Simulation summary

compound & symmetry & theory & volume per atom [Å³/atom] & expt. \\
\hline
B2 AuZn & - & LDA & 14.8 & volume = 15.58 Å³/atom (diffraction) \\
BAl3Sb4 & Pmm2 & LDA & 24.8 & - \\